Simulation summary

Pb2HfRuO6 (space group P4mm) by MACE-MPA-0 (machine-learned potential) => ΔHf -1.9 eV atom⁻¹
Ba2ZrTaO6 (space group P4/mmm) by r²SCAN => lattice parameter along the a axis 5.872 angstrom, unit cell dimension c 4.150 angstrom, volumetric mass density 7.459 g cm⁻³, average nearest-neighbor distance ⟨dNN⟩ 2.220 angstrom
SiO2 (space group Cc) by MACE-MPA-0 (machine-learned potential) => mean atomic volume 16 Å3/atom [experimental value: volume = 14.74 Å³/atom (diffraction)]
B2TaNbO8 (space group I-4m2, no. 119), +2% uniaxial deformation along [110] by LDA => lattice parameter along the a axis 6.208 angstrom, unit cell dimension c 5.440 angstrom, volumetric mass density 6.711 g cm⁻³, average nearest-neighbor distance ⟨dNN⟩ 1.559 angstrom, minimum first-shell distance around O 1.462 angstrom, distance from O to its farthest first-shell neighbor 1.464 angstrom
BaSrTi2O6 (space group Pm, no. 6) by MACE-MPA-0 (machine-learned potential) => mean atomic volume 13 Å3/atom
AuBiTe2 (space group P3m1, no. 156) by PET-OMat-S (machine-learned potential) => ΔHf 0.0 eV atom⁻¹
TaCo2Al (space group P4/mmm, no. 123), ferromagnetic configuration by PBEsol => electronic density of states near the Fermi level (within about 0.4 eV) 0.804 states/eV per atom, spin polarisation in the vicinity of the Fermi level 5.28 %, highest spin moment of any atom 0.658 Bohr magnetons [experimental value: TaCo2Al (Fm-3m): ordered moment = 0.75 μB (for Co)]
Sr2HfSnO6 (space group I4/m, no. 87) by PBE (remark: doubtful) => hole effective mass (harmonic mean over directions) 2.198 mₑ
PbI2, sheet by PBE => hole effective mass (harmonic mean over directions) 1.149 mₑ
ScTa2Fe (space group P4/mmm, no. 123) by r2SCAN+rVV10 => net spin moment 0.3 Bohr magnetons per atom
MgCd2ZnO4 (space group Pm, no. 6) by MACE-MPA-0 (machine-learned potential) => Voigt–Reuss–Hill shear modulus 27.99 GPa, Young's modulus (Voigt–Reuss–Hill average) 76.59 GPa, ν (Hill average) 0.368, longitudinal wave velocity of the polycrystalline aggregate 4.952 km/s, shear sound speed (polycrystalline) 2.264 km/s, θD from the mean sound velocity 312.3 K
PbSi2C3 (space group P3m1, no. 156), under an applied pressure of 6 GPa by PBE => mean atomic volume 13 Å3/atom
AgCu5Sn2 (space group Pmm2, no. 25), (001)-plane biaxial strain: +1.6% by r²SCAN => lattice parameter along the a axis 4.399 angstrom, volumetric mass density 9.099 g cm⁻³, average nearest-neighbor distance ⟨dNN⟩ 2.652 angstrom, lattice strain perpendicular to the (001) planes -1.752 %
Ga3AlP3Sb (space group Pmm2) by GW (G₀W₀@PBE) => calculated minimum direct band gap 1.392 eV
TaVO5 (space group P21/m), +3.38% shear strain between [010] and [001] by PBE => hole effective mass (harmonic mean over directions) 2.784 mₑ, strain energy 1.003 meV atom⁻¹, τ 0.810 GPa
GaAl3As3Sb (space group Pmm2) by B3PW91 => calculated minimum direct band gap 2.037 eV
Cs2Mn4O9 (space group I-42d) by r²SCAN => highest spin moment of any atom 2.750 Bohr magnetons
HfS2, sheet by PBE (remark: without LO-TO splitting) => top zone-centre optical mode 316 1/cm
Tl4AsF (space group R-3m, no. 166), +3% uniaxial deformation along [11-20] by PBEsol => mean atomic volume 25 Å3/atom
GeSiO4 (space group Cmmm, no. 65), (100)-plane biaxial strain: -1% by rigid-ion Morse (force field) => mean atomic volume 9 Å3/atom
NiAs-type MoN (space group P63/mmc) by LDA (remark: doubtful: it includes the strain energy of another functional's geometry) => ΔHf -0.6 eV atom⁻¹ [experimental value: MoN (phase not stated): formation enthalpy = -17 kcal/mol]
alpha2-Ti3Ga, (0001)-plane biaxial strain: +1.5% by r²SCAN => strain energy 5.495 meV atom⁻¹, half-trace of the in-plane stress tensor (compression negative) 3.455 GPa
As2Se3, sheet by PBE => electron band mass 0.92 mₑ
Pt7NiGe3Si5 (space group Pm, no. 6), (001)-plane biaxial strain: -1.2% by MACE-MPA-0 (machine-learned potential) => mean atomic volume 15 Å3/atom